First-principles data

- gamma-InSe: rev-vdW-DF2 energy of formation -0.48 eV per atom [experiment: formation enthalpy -0.611 eV per atom (at 298 K)]